RuMnAs [No. 129]; DFT (r2SCAN); theoretical VBM–CBM gap: 0.00 eV
Ga<sub>5</sub>ScAs [No. 14]; DFT (r2SCAN); ΔH<sub>f</sub>: -0.39 eV atom⁻¹
NbPO5 [P42]; DFT (r2SCAN); theoretical VBM–CBM gap: 2.50 eV
FeNaS<sub>2</sub> [No. 122]; DFT (r2SCAN); theoretical VBM–CBM gap: 1.21 eV
HfSc<sub>2</sub>Si [No. 81]; DFT (r2SCAN); largest atomic magnetic moment: 0.22 Bohr magnetons; saturation magnetisation μ_0M_s: 0.00 T; spin polarization ratio at the Fermi energy (absolute value): 0.00 %; FM stabilisation energy against the most favourable competing order: -8 meV per magnetic atom
Tc<sub>4</sub>MoLa<sub>5</sub>LiKO<sub>18</sub> [No. 7], (101) surface; DFT (r2SCAN) (remark: may be polar); surface energy per unit area: 1.28 J m⁻²
Mg2Cr2S5 [P2/m]; r2SCAN+rVV10; average volume per atom: 18.3 A^3/atom
Ti2GeO3 [C2/m]; r2SCAN+U; average volume per atom: 13.2 A^3/atom
FeNi<sub>2</sub>SbO<sub>6</sub> [No. 146]; PBE0; theoretical minimum vertical gap between the valence and conduction bands: 4.31 eV; density ρ: 6.21 g/cm^3; decomposition energy ΔE<sub>d</sub> (compound minus competing phases): 34 meV per atom
TiAl3-type Pd<sub>3</sub>V; DFT (r2SCAN); shear modulus: 77 GPa; E: 202 GPa [observed: Pd3V (alloy, Fm-3m): shear modulus 68.5 GPa (ultrasonic sound velocities at 10 MHz)]
AgAsSe<sub>3</sub> [No. 64]; r2SCAN+rVV10; ΔH<sub>f</sub>: -0.07 eV atom⁻¹
Mn<sub>6</sub>Ti<sub>4</sub>GeSi [No. 164]; DFT (r2SCAN); bulk modulus K: 102 GPa
rutile GeO2 [P42/mnm]; hybrid DFT (HSE06); modulus of elasticity (HSE06): 377 GPa; shear modulus (HSE06): 151 GPa; incompressibility: 253 GPa [observed: Young's modulus 378 GPa (tetragonal, isotropic average), shear modulus 150 GPa (tetragonal, isotropic average), bulk modulus 265 GPa (rutile type, K' fixed at 4, high-pressure X-ray diffraction)]
SnFeAs [No. 59]; r2SCAN+rVV10; density ρ: 6.85 g/cm^3; decomposition energy ΔE<sub>d</sub> (compound minus competing phases): 190 meV per atom; E<sub>coh</sub>: 3.72 eV atom⁻¹; DOS(E<sub>F</sub>): 0.44 per eV per atom
MoBe2C2 [P63/mmc]; DFT (r2SCAN); average volume per atom: 8.1 A^3/atom
TaInF<sub>3</sub> [No. 2]; DFT (r2SCAN); ΔH<sub>f</sub>: -2.46 eV atom⁻¹
TiInO<sub>3</sub> [No. 14]; r2SCAN+U; theoretical minimum vertical gap between the valence and conduction bands: 1.96 eV
RuMn<sub>3</sub>H [No. 123]; DFT (r2SCAN); largest atomic magnetic moment: 3.32 Bohr magnetons; saturation magnetisation μ_0M_s: 0.90 T; spin polarization ratio at the Fermi energy (absolute value): 44 %
HP1-SiS<sub>2</sub>; the learned potential PET-MAD, at its own relaxed structure and not DFT's; volume V after geometry optimisation with a machine-learned force field: 24.36 A^3/atom; formation energy from a machine learning potential at its own optimized geometries: -0.747 eV atom⁻¹; ML-potential decomposition energy (negative if stable, all structures relaxed with the same potential): 11 meV per atom [observed: SiS2 (I-42d): volume 21.34 Å³/atom (diffraction); SiS2 (Ibam): formation enthalpy -250.6 kJ/mol (298 K)]
BaTi2PdAs4 [P-1]; DFT (r2SCAN); density ρ: 6.40 g/cm^3; decomposition energy ΔE<sub>d</sub> (compound minus competing phases): 46 meV per atom; E<sub>coh</sub>: 4.32 eV atom⁻¹; DOS(E<sub>F</sub>): 0.46 per eV per atom
B-V2O5 [C2/c]; DFT (r2SCAN); ΔH<sub>f</sub>: -2.43 eV atom⁻¹ [observed: V2O5 (Pmmn): formation enthalpy -373 kcal/mol (298 K)]
MgNaPS<sub>4</sub> [No. 82]; r2SCAN+rVV10; shear modulus: 5 GPa; E: 15 GPa
MnWSiS6 [P21/m]; r2SCAN+rVV10; density ρ: 4.29 g/cm^3; decomposition energy ΔE<sub>d</sub> (compound minus competing phases): 32 meV per atom; E<sub>coh</sub>: 4.69 eV atom⁻¹
B [No. 166]; DFT (r2SCAN); density ρ: 2.46 g/cm^3; E<sub>coh</sub>: 6.01 eV atom⁻¹; DOS(E<sub>F</sub>): 0.112 per eV per atom [observed: B (R-12 (rhombohedral), R-3m): density 2.46 g/cm³ (single crystal); B (phase not stated): cohesive energy 560 kJ/mol (sublimation enthalpy)]
ScSbO<sub>4</sub> [No. 13]; DFT (r2SCAN); r2SCAN electronic dielectric constant: 4.18
Mn<sub>6</sub>Ta<sub>3</sub>Ti<sub>3</sub>Ge<sub>5</sub>Si [No. 38]; DFT (r2SCAN); ΔH<sub>f</sub>: -0.49 eV atom⁻¹
LiGeTe<sub>2</sub> [No. 166], (21-34) surface; r2SCAN+rVV10; surface energy per unit area: 0.39 J m⁻²
Mo<sub>6</sub>V<sub>3</sub>In<sub>2</sub>S<sub>18</sub> [No. 2], double counting: fixed, bands: pbesol, kelvin: 600; PBEsol+DMFT at 600 K with a fixed double counting; percentage of magnetic-ion-derived states at the poorer edge of the DMFT gap E<sub>g</sub>, reported as 0 if E<sub>g</sub> is zero or set by a wide band: 0.00 %
Tc<sub>3</sub>Re [No. 223], (321) surface; DFT (PBEsol); surface energy per unit area: 3.21 J m⁻²
ZnMgGeO<sub>3</sub> [No. 2]; DFT (r2SCAN); density ρ: 4.37 g/cm^3; E<sub>coh</sub>: 4.48 eV atom⁻¹
V<sub>2</sub>Nb<sub>3</sub>Te<sub>4</sub> [No. 12], double counting: fixed, bands: pbesol, kelvin: 600; PBEsol+DMFT at 600 K with a fixed double counting, paramagnetic; charge gap of the paramagnetic DMFT solution: 0.0 eV; m*/m<sub>DFT</sub> from DMFT: 3.05; DMFT-calculated electronic heat capacity coefficient per f.u.: 54.4 mJ/(mol K²); max. long-lived local moment m<sub>z</sub> (DMFT, PM phase): 1.32 Bohr magnetons; largest unscreened (instantaneous) local moment along one axis within DMFT: 2.22 Bohr magnetons
MoZn<sub>2</sub>SiN<sub>4</sub> [No. 29]; DFT (r2SCAN); magnetic moment per atom: 0.00 μB/atom